crystal & symmetry & case & functional & remark & result & measured \\
\hline
PdNi₆Ge₄ & P3m1, no. 156 & - & DFT-r2SCAN & - & mean atomic volume 12.9 Å3/atom & - \\
C₄H₆N₆O₃ & C2/c, no. 15 & - & r²SCAN+D3(BJ) & doubtful & mean atomic volume 9.4 Å3/atom & volume = 9.76 Å³/atom (100 K, diffraction) \\
CaLa₂O₄ & Fd-3m, no. 227 & - & DFT-PBEsol & - & isotropic shear modulus μ (Hill approximation) 35.87 GPa; Hill-averaged Young's modulus 95.79 GPa; single-crystal elastic constant C11 137.4 GPa; single-crystal elastic constant C12 76.71 GPa; single-crystal elastic constant C44 40.11 GPa & - \\
K2Ag3Br5 & C2/m & - & DFT-r2SCAN & - & average electron effective mass 0.32 m_0 & - \\
zirconium orthogermanate (ZrGeO₄) & Pmmm, no. 47 & - & SevenNet-0 (machine-learned potential) & without LO-TO splitting & highest Γ-point phonon frequency 846 1/cm & ZrGeO4 (I41/a): highest zone-centre phonon = 802 cm⁻¹ (powder, Raman spectroscopy) \\
La2Au2AlInGa4 & Pmm2 & - & DFT-r2SCAN & - & unit-cell parameter a 4.383 Å; b-axis lattice constant 4.398 Å; length of lattice vector c 11.07 Å; density 8.504 g/cm³; nearest-neighbor distance averaged over all atoms 2.705 Å & - \\
orthorhombic bismuth triselenide & - & - & DFT-r2SCAN & - & computed E_g^dir 1.274 eV & Bi2Se3 (tetradymite, R-3m): band gap = 0.27 eV (298 K) \\
Na₆H₄ClF & C2/m, no. 12 & - & optB88-vdW & - & computed electronic band gap 3.86 eV & - \\
Ta₂Te₈ICl & C2, no. 5 & - & HSE06+D3(BJ) & - & computed electronic band gap 0.69 eV & - \\
Hf₂OsIn & P4/mmm, no. 123 & on the lattice of Hf2FeIn & PET-OMat-S (machine-learned potential) & - & single-crystal elastic constant C44 51.39 GPa; VRH Poisson's ratio 0.350; speed of sound (longitudinal, polycrystalline) 3.915 km s⁻¹; polycrystalline transverse sound velocity 1.882 km s⁻¹; Debye characteristic temperature from elastic data 236.8 K & - \\
Sn₆AlGa₂N₃ & C2/m, no. 12 & - & DFT-HSE06 & - & D(E) averaged from about 0.4 eV below to about 0.4 eV above E_F 0.285 states/eV per atom & - \\
Hf₂NbS₅Te & Cm, no. 8 & -1% uniaxial strain along [100] & v2-sregTM & - & computed electronic band gap 0.00 eV & - \\
AsBi & C2/m, no. 12 & - & SevenNet-0 (machine-learned potential) & - & mean atomic volume 28.7 Å3/atom & - \\
Hf₂Ag₂ZnF₁₄ & C2/m, no. 12 & at 7.5 GPa & DFT-r2SCAN & - & density 6.402 g/cm³; nearest-neighbor distance averaged over all atoms 2.000 Å; d_min(F–first shell) 1.971 Å; first-shell F bond distance (max.) 2.079 Å; change in cell volume -12.77 % & - \\
NiAs-type titanium monosulphide & - & - & DFT-PBEsol & - & D(E) averaged from about 0.2 eV below to about 0.2 eV above E_F 0.571 states/eV per atom; average Fermi velocity 2.772 10⁵ m/s; isotropic shear modulus μ (Hill approximation) 105.1 GPa; Hill-averaged Young's modulus 257.2 GPa; single-crystal elastic constant C11 226.5 GPa; single-crystal elastic constant C12 98.26 GPa & - \\
C₂₆H₁₂F₂N₂O₄ & P2₁/c, no. 14 & at 1 GPa & HSE06+D3 & - & computed electronic band gap 2.39 eV & - \\